[PET-OMAD-S (machine-learned potential)] C₂NNb₃ [P6₃22, #182]: V/N = 10.8 Å3/atom
[GFN1-xTB (tight binding)] AlAs₃Ga₃In₂P₃ [P1, #1]: V/N = 23.5 Å3/atom
[PBE+D3(BJ)] Bi3AsSb4Se6Te6 [Pm]: V/N = 29.0 Å3/atom
[PBEsol] Ge (germanium) [C2/m, #12]: V/N = 23.9 Å3/atom; vs expt.: Ge (Fd-3m): volume 22.63 Å³/atom (diffraction)
[PBEsol] MgZrRuIn [P4mm]: V/N = 18.8 Å3/atom
[PET-OMat-S+D3(BJ) (machine-learned potential)] Br₂CsI₂K₂Rb [I-4m2, #119]: V/N = 45.0 Å3/atom
[MACE-MPA-0 (machine-learned potential)] As₂In₄PSb [Pm, #6]: V/N = 30.4 Å3/atom
[r2SCAN] Ge₂Si₂Sn [Cm, #8]: V/N = 23.7 Å3/atom
[r2SCAN] NiPtRu₂ [Pmmm, #47]: V/N = 13.3 Å3/atom
[PBEsol] CdZn3S2Se2 [Cmm2]: V/N = 22.1 Å3/atom
[PBEsol] Al₃CdGaMgO₈ [R3m, #160]: V/N = 10.3 Å3/atom
[PBE] C₃SiTa₄ [Pm-3m, #221]: V/N = 12.7 Å3/atom
[r2SCAN+D3(BJ)-ATM] ThCu2Si2 [I4/mmm]: V/N = 16.4 Å3/atom
[PBE] KLiAu2S2 [Amm2] (remark: doubtful: the cell's symmetry or starting geometry may have kept it from a lower structure): V/N = 26.6 Å3/atom
[r2SCAN] CdSSe₂TeZn₃ [Cm, #8]: V/N = 24.7 Å3/atom
[PBEsol] C₇Si₅ [Cm, #8]: V/N = 10.4 Å3/atom
[SCC-DFTB (tight binding)] Ag (silver) [Fm-3m, #225]: V/N = 19.3 Å3/atom; vs expt.: volume 17.05 Å³/atom (293 K, diffraction)
[EAM (force field)] FeNi₄Pd₂ [C2/m, #12]: V/N = 12.3 Å3/atom
[CHGNet 0.3.0 (machine-learned potential)] Au₂InLu [Fm-3m, #225]: V/N = 20.7 Å3/atom; vs expt.: volume 19.84 Å³/atom (diffraction)
[PBEsol] rutile-type iridium oxide: V/N = 10.6 Å3/atom; vs expt.: volume 10.68 Å³/atom (diffraction)
[SevenNet-0 (machine-learned potential)] NiPd₂Sb₄ [Cm, #8]: V/N = 21.3 Å3/atom
[PET-MAD-S 1.6 (machine-learned potential)] CaI₂ (calcium iodide) [Pnnm, #58]: V/N = 41.5 Å3/atom
[PET-OMat-S+D3(BJ) (machine-learned potential)] In2NAs [Pmn21]: V/N = 21.1 Å3/atom
[PBE+D3(BJ)] AlCuI₄ [C2/m, #12]: V/N = 30.5 Å3/atom
[LDA] β-tin: V/N = 26.7 Å3/atom; vs expt.: volume 27.06 Å³/atom (298 K, diffraction)
[r2SCAN] Hf₂O₈TiZr [P-42m, #111]: V/N = 10.7 Å3/atom
[PBE+D3(BJ)] Se₆SnTiZr [Cm, #8]: V/N = 23.8 Å3/atom
[PET-OMAD-S (machine-learned potential)] Al₄As₈GaIn₃ [Amm2, #38]: V/N = 24.7 Å3/atom
[PET-OMat-S (machine-learned potential)] Ag3TaS2Te2 [Cmm2]: V/N = 30.9 Å3/atom
[MACE-MPA-0 (machine-learned potential)] antiperovskite Ca3PbO [Pm-3m]: V/N = 23.6 Å3/atom; vs expt.: volume 22.77 Å³/atom (diffraction)
[PBE] Ta2SnGeO8 [I-4]: V/N = 11.6 Å3/atom
[LDA] Ge₉N₁₆Si₃ [P1, #1]: V/N = 11.7 Å3/atom